First-principles data

We ran DFT-r2SCAN on BiScO3 (R3c) and found that its V/N is 13.8 A^3/atom. Experiment gives BiScO3 (C2) a volume of 13.73 Å³/atom (diffraction).